First-principles data

Crystal  Space group  Theory  Remark  Result  experiment
Hg2GeSe4  I-4  Boltzmann equation in r²SCAN+rVV10  -  coherence fraction κC/(κP + κC) at 300 K from r2SCAN BTE calculations 6.63 %; highest-to-lowest directional ratio of lattice thermal conductivity κl at 300 K obtained by solving the BTE with r2SCAN force constants 1.34; r2SCAN BTE phonon thermal conductivity κph in the direction of poorest heat conduction at 300 K 0.88 W m-1 K-1; average relative linewidth ⟨Γ/ω⟩ at 300 K from the r2SCAN phonon Boltzmann equation 3.70 %; average lattice thermal conductivity at 300 K (r2SCAN+rVV10) 1.09 W m-1 K-1  -
beta-indium sulfide  -  r2SCAN  -  total magnetic moment per atom 0.00 μB per atom  -
KCuS  Pnma  AMSET without the carriers' screening of phonons (r²SCAN's bands fitted to HSE06's, with spin-orbit coupling)  -  fraction of electron scattering due to polar phonons in the pure crystal at 600 K 98 %; AMSET peak σS² along the most favourable axis divided by σS² along the least favourable axis at equal n-type doping and 600 K 6.4; maximum n-type power factor along the best axis at 600 K (AMSET) 7.8 μW/(cm K²); electrical conductivity σ calculated with AMSET for 10¹⁹ cm⁻³ electron doping at 600 K 9 S/cm; μn from AMSET at 600 K and 10¹⁹ electrons/cm³ 6 cm²/Vs  -
La2O2Te  I4/mmm  HSE06  -  theoretical band gap Eg 2.77 eV  -
tetragonal FeAg  No. 123  r2SCAN  -  bulk modulus B0 128 GPa  -
tetragonal Cs3YF6  No. 139  r²SCAN0  -  volume per atom 25.2 Å3/atom  volume = 23.21 Å³/atom (diffraction)
monoclinic Cu2NiGeO5  No. 12  r²SCAN+U  -  modulus of rigidity (G) 49 GPa; E-modulus 129 GPa  -
orthorhombic Mn3Fe2SiC  No. 63  r²SCAN+DMFT at 600 K with a fixed double counting  -  DMFT-calculated visible light transmission (VLT) through a 10 nm metal layer 23 %; energy gap of the paramagnetic phase in the DMFT optical-response calculation 0.0 eV; optical spectral weight ratio SW_DMFT/SW_band (0.5 eV cutoff) 87 %; DMFT absorption coefficient at 5000 nm 23.5 per μm; DMFT-calculated reflectivity R at λ = 5000 nm 81 %; DMFT solar absorptance of a flat surface 40.5 %  -
MgZn3Se4  I-42m  r2SCAN  -  bulk modulus B0 61 GPa  -
hexagonal YGaO3  P63cm  r²SCAN with independent particles and HSE06's gap  -  Abbe's number 43.3; polarization anisotropy of the absorption onset 0.14 eV; ion-clamped dielectric constant within the independent-particle approximation (IPA) 3.64; maximum theoretical power conversion efficiency (PCE) of a solar absorber layer 500 nm thick 0.0 %; α at λ = 589 nm 0.00 per μm  -
cubic InNbO3  No. 227  HSE06  -  volume per atom 14.7 Å3/atom  -
GdVO4  I41/amd  r²SCAN+U  without scattering by spins  BTE-calculated LTC along the a axis at 300 K using r2SCAN+U 7.48 W m-1 K-1; r2SCAN+U phonon thermal conductivity in the b direction at 300 K from the Boltzmann transport equation 7.48 W m-1 K-1; κL along c at 300 K (r2SCAN+U, phonon BTE) 9.28 W m-1 K-1; largest principal value of the r2SCAN+U BTE lattice thermal conductivity tensor at 300 K 9.28 W m-1 K-1; average κL at 300 K without isotope scattering (r2SCAN+U, phonon BTE) 8.11 W m-1 K-1  thermal conductivity = 8.5 W/(m K) (in the basal plane, 295 K, quasi-one-dimensional flash method), thermal conductivity = 9.5 W/(m K) (single crystal, along c, undoped, approximate literature average)